Computed values

At the PBE0@PBE level, Ba2 Be1 O3 (space group Cmce) shows a calculated band gap of 5.2 eV.
At the LDA (VWN) level, WMoSe2Te2 (space group P-6m2) (+1% biaxial strain in the (0001) plane) shows a calculated band gap of 0.3 eV.
At the B3LYP level, Cd3 Hg1 S1 Te3 (space group Pmm2) (lattice fixed to that of Zn3HgSTe3) shows a calculated band gap of 1.5 eV.
At the DFT-r2SCAN level, a 2D sheet of Mo1 S1 Te1 (uniaxial strain of +1% parallel to the shortest primitive vector) shows a calculated band gap of 1.0 eV.
According to DFT-r2SCAN, In1 La2 Ni2 (space group P4/mbm) has a calculated band gap of 0.0 eV. Measurements on it find a band gap of 0 eV (tetragonal Mo2FeB2 type, metallic, no gap).
According to DFT-HSE06, rhombohedral cadmium titanate (ε_biax = +1% in the (0001) plane) has a calculated band gap of 4.7 eV. In experiments on CdTiO3 (R-3), the band gap is 4.03 eV (film, 174.85 nm, UV-Vis transmission).
At the DFT-r2SCAN level, Al1 In1 O3 (space group R3c) (lattice fixed to that of BiAlO3) shows a calculated band gap of 2.5 eV.
At the DFT-PBE level, In2GaAl2P5 (space group R3m) shows a calculated band gap of 1.1 eV.
According to DFT-PBE, Hf3ZrO8 (space group Pmm2) (+1.6% biaxial strain in the (100) plane) has a calculated band gap of 4.3 eV.
At the B3PW91 level, Br2 Cu1 Li1 (space group P-4m2) shows a calculated band gap of 3.0 eV.
At the DFT-r2SCAN level, Cu1 Pd5 Sn2 (space group Pmm2) shows a calculated band gap of 0.0 eV.
According to DFT-HSE06, a 2D sheet of Bi1 In1 Se3 (+3% in-plane biaxial strain) has a calculated band gap of 1.6 eV.
At the DFT-PBEsol level, sodium chromite (space group C2/m) (pressure: 8 GPa) shows a calculated band gap of 1.3 eV.
At the WC level, Cd1 Mg1 O4 Zn2 (space group Pm) (+3.6% uniaxial deformation along [010]) shows a calculated band gap of 0.6 eV.
At the HSE06@PBE level, ordered GaP0.25As0.75 (space group Amm2) shows a calculated band gap of 1.2 eV. When GaP0.25As0.75 (alloy, F-43m) is measured, the band gap is 1.72 eV (film, photoluminescence).
At the r2SCAN+rVV10 level, Sb1 Te1 Th1 (space group P4/nmm) shows a calculated band gap of 0.0 eV.
At the DFT (LDA) level, zincblende gallium arsenide shows a calculated band gap of 0.5 eV. Measurements on it find a band gap of 1.4 eV (zincblende).
At the DFT-PBE level, Al7P2As5 (space group R3m) (+0.5% biaxial strain in the (0001) plane) shows a calculated band gap of 1.5 eV.
According to DFT (LDA), ZrWO5 (space group I4mm) has a calculated band gap of 1.3 eV.
According to r2SCAN+D3(BJ), Ga2TeSe (space group R3m) has a calculated band gap of 0.6 eV. As measured, GaTe0.5Se0.5 (alloy, monoclinic, C2/m) has a band gap of 1.8 eV (nanostructure, photoluminescence).
According to DFT-PBE, La3 O6 Sc1 (space group R-3) (ε_biax = -1% in the (11-20) plane) has a calculated band gap of 4.1 eV.
According to HSE06@PBE, S1 Se1 W1 (space group P-3m1) (ε_biax = +2.4% in the (0001) plane) has a calculated band gap of 1.1 eV. In the lab, S1 Se1 W1 (P3m1) shows an optical gap of 1.89 eV (film, 1 layer, 4 K, reflectance contrast and photoluminescence).
At the DFT-HSE06 level, tetragonal BaTiO3 (space group P4mm) shows a calculated band gap of 3.2 eV. In the lab, it shows a band gap of 3.3 eV (n-type).
At the PBE+D3 level, Al1 Pb1 (space group C2/m) shows a calculated band gap of 0.0 eV.
At the DFT-PBE level, θ-alumina (space group C2/m) (applied [001]–[010] shear of +1.12%) shows a calculated band gap of 4.5 eV. In the lab, unstrained Al2O3 (θ, C2/m) shows a band gap of 7.4 eV.
At the DFT-r2SCAN level, Mg2 O3 Zn1 (space group P-3m1) (ε_biax = +1.2% in the (0001) plane) shows a calculated band gap of 3.7 eV.
At the PBE+D3(BJ) level, ordered In0.25Ga0.75Se (space group P3m1) (ε_biax = -0.5% in the (0001) plane) shows a calculated band gap of 0.6 eV.
At the DFT-PBEsol level, Ge1 Mg2 O4 Zn1 (space group P4/mmm) shows a calculated band gap of 0.0 eV.
At the HSE06@PBE level, NaBiO3 (space group R3c) (started as Cc) shows a calculated band gap of 1.4 eV. When NaBiO3 (R-3) is measured, the band gap is 2.53 eV.
According to DFT-HSE06, zincblende tin carbide (remark: doubtful: the pseudopotential, basis or grid may have caused an error) has a calculated band gap of 2.2 eV.
According to r2SCAN+rVV10, ordered GaP0.5As0.5 (space group P3m1) has a calculated band gap of 1.5 eV. In experiments on GaP0.5As0.5 (alloy, F-43m), the band gap is 2.0 eV (300 K).
At the DFT-PBEsol level, Ag1 Co9 (space group Amm2) shows a calculated band gap of 0.0 eV.